When rock salt magnesium sulfide (Fm-3m, #225) is calculated with HSE06+D3, the low-frequency dielectric constant is 13. Experiment gives it a static permittivity of 11 (rock salt).
We ran r²SCAN+rVV10 on calcite calcium carbonate (R-3c, #167) and found that its low-frequency dielectric constant is 9. Experiment gives CaCO3 (R-3c) a static permittivity of 8 (calcite).
We ran r²SCAN+rVV10 on C (Fd-3m) and found that its low-frequency dielectric constant is 6. In experiments on it, the static permittivity is 5.7 (roughly).
When rutile manganese(II) fluoride (P4_2/mnm, #136) is calculated with HSE06, the low-frequency dielectric constant is 8.
We ran BLYP on BaSm2ZnO5 (Pnma) and found that its low-frequency dielectric constant is 32. In experiments on it, the static permittivity is 19.5 (ceramic, microwave frequency).
When scheelite-type barium tungstate is calculated with PBE, the low-frequency dielectric constant is 10. Experiment gives it a static permittivity of 8.2 (ceramic, microwave).
We ran HSEsol on rock salt lead sulfide and found that its low-frequency dielectric constant is 218. When it is measured, the static permittivity is 170 (rock salt, low-frequency).
When beta-lead fluoride is calculated with r2SCAN, the low-frequency dielectric constant is 31. As measured, PbF2 (Fm-3m) has a static permittivity of 29.3 (cubic, temperature doubtful, printed as about 20 K).
We ran BLYP on spinel zinc gallate (Fd-3m, #227) and found that its low-frequency dielectric constant is 13. When it is measured, the static permittivity is 9.8 (spinel, at 9 GHz, depends on ceramic density).
When scheelite-type lead tungstate is calculated with r²SCAN+D4, the low-frequency dielectric constant is 24. Measurements on it find a static permittivity of 21.4 (ceramic, microwave frequency).
We ran r2SCAN on zinc blende boron phosphide (F-43m, #216) and found that its low-frequency dielectric constant is 9. Experimentally, it has a static permittivity of 11 (cubic, 298 K).
When 2H-tin disulfide (P-3m1, #164) is calculated with RPBE (remark: it relaxed far from the starting structure), the low-frequency dielectric constant is 11. Experiment gives it a static permittivity of 17.8 (in the basal plane).
When ZnTe (F-43m) is calculated with r²SCAN+rVV10, the low-frequency dielectric constant is 10. In experiments on ZnTe (F-43m), the static permittivity is 9.7 (cubic, 298 K).
When tetragonal zirconia (ZrO2) (P4_2/nmc, #137) is calculated with LDA, the low-frequency dielectric constant is 40. Experimentally, ZrO2 (P42/nmc) has a static permittivity of 26 (tetragonal, ceramic, 298 K, at 100 kHz).
When trigonal Ba5Ta4O15 (P-3m1, #164) is calculated with r2SCAN, the low-frequency dielectric constant is 39. When it is measured, the static permittivity is 30 (ceramic, microwave frequency).
When orthorhombic BaY2ZnO5 (Pnma, #62) is calculated with HSEsol, the low-frequency dielectric constant is 19. Experiment gives it a static permittivity of 15.4 (ceramic, microwave frequency).